Q: What does r2SCAN+D3(BJ) give for gallium monosulfide (space group R-3m) (remark: doubtful: two programs disagree under rev-vdW-DF2)?
A: The κL,c(300 K) is 2.647 W/mK.
Experiment gives GaS (P63/mmc) a thermal conductivity of 10 W/(m K) (single crystal, in the basal plane, 295 K, steady-state heat flow).

Task: estimate the PET-OMat-S (machine-learned potential) result for Co2MoSi3 (space group P-4m2).
Answer: Voigt–Reuss–Hill shear modulus 83.59 GPa, Hill-averaged Young's modulus 217.8 GPa, elastic stiffness coefficient c11 303.7 GPa, elastic stiffness coefficient c12 108.4 GPa, elastic stiffness coefficient c13 135.3 GPa and elastic stiffness coefficient c33 291.1 GPa

Q: What does HSE06 hybrid DFT give for Sn2PbSi (space group P-6m2) (under uniaxial strain of -2% in the [0001] direction)?
A: The lowest q = 0 optical phonon frequency ν_opt (minus sign if imaginary) is 20.90 cm-1.

Q: What does DFT-LDA give for Hg2SnPbAs4 (space group I-42m)?
A: The electronic density of states near the Fermi level (within about 0.2 eV) is 0.158 states/eV per atom, the Voigt–Reuss–Hill shear modulus is 20.46 GPa, the Hill-averaged Young's modulus is 54.85 GPa, the elastic stiffness coefficient c11 is 75.37 GPa, the elastic stiffness coefficient c12 is 47.32 GPa and the elastic stiffness coefficient c13 is 49.15 GPa.

Q: What does r2SCAN meta-GGA give for Fr2AgGaF6 (space group Fm-3m) (+1.5% biaxial strain in the (111) plane)?
A: The calculated Eg (direct) is 3.364 eV.

Q: What does DFT (PBEsol) give for NbNi2Si2 (space group P4/mbm)?
A: The E_f is -0.6 eV atom⁻¹.

Q: What does rVV10 give for Mg3AlGaSe6 (space group R3m)?
A: The lowest q = 0 optical phonon frequency ν_opt (minus sign if imaginary) is 22.19 cm-1.

Q: What does DFT (PBEsol) give for MgSc2Se (space group R-3m)?
A: The mean ρ0 × λ over crystal directions is 19.65 10⁻¹⁶ Ω m², the resistivity–mean free path product in the basal plane is 19.28 10⁻¹⁶ Ω m², the ρλ figure of merit for c-axis transport is 20.43 10⁻¹⁶ Ω m², the ν (Hill average) is 0.269, the polycrystalline longitudinal elastic wave velocity vl is 5.173 km s⁻¹ and the polycrystalline shear wave velocity is 2.908 km s⁻¹.